Crystal  Symmetry  Case  Method  Remark  Result  experimental value
Mg6GeO8  Fm-3m  at 3 GPa  rigid-ion Morse (force field)  -  atomic volume 10.0 Å3/atom  -
TiZrTa2Si2  I4mm  -  PBEsol+DMFT  -  largest screened d-shell local moment in the paramagnetic phase 0.074 μB; largest instantaneous d-shell magnetic moment 1.612 μB; quasiparticle mass renormalization 1.052  -
Li4Mg2Cd2Bi3Sb  Fmm2, #42  -  DFT (PBEsol)  -  arithmetic mean of the Voigt and Reuss shear moduli 20.99 GPa; Young's modulus E in the Hill approximation 52.78 GPa; largest normal-mode wavenumber at the simulation cell's Brillouin-zone center 302.7 cm-1; formation energy referenced to the P-4m2 phases of Li2MgCdBi2 and Li2MgCdSb2 1.816 meV per atom; Hill-averaged Poisson ratio 0.257; longitudinal acoustic velocity (polycrystalline average) 3.353 km s⁻¹  -
KAg2Sb  Fm-3m, #225  -  DFT (PBEsol)  -  atomic volume 22.5 Å3/atom  -
Au2PdSn  I-4m2  -  DFT (PBEsol)  -  a-axis lattice constant 4.110 Å; unit-cell parameter c 8.248 Å; D_calc 14.76 g cm⁻³; nearest-neighbor distance averaged over all atoms 2.906 Å  -
SrGeO2  Pmmn  -  DFT (PBEsol)  -  static dielectric constant ε_0 7.7  -
HfTi2SSe5  P3m1  -  PET-OMat-S (machine-learned potential)  doubtful: it includes the strain energy of another functional's geometry  enthalpy of formation -1.21 eV per atom  -
In4N2PSb  Cm, #8  -  SevenNet-l3i5 (machine-learned potential)  -  bulk modulus B 64 GPa  -
Ba2Zn4Al2SiGe  Amm2, #38  -  r²SCAN+SOC  -  atomic volume 21.7 Å3/atom  -
hexagonal BN  -  uniaxial strain ε = -0.75% along [1-100]  rVV10  -  min. optical phonon freq. at Γ (imag. as negative) 46.11 cm-1  -
InB4NAs4  R3m, #160  +2.4% (10-10) biaxial strain, out-of-plane dimension fixed  r2SCAN meta-GGA  -  min. optical phonon freq. at Γ (imag. as negative) 67.50 cm-1  -
NiTe2  Pnnm, #58  -  BEEF-vdW  -  atomic volume 23.6 Å3/atom  NiTe2 (P-3m1): volume 22.94 Å³/atom (diffraction)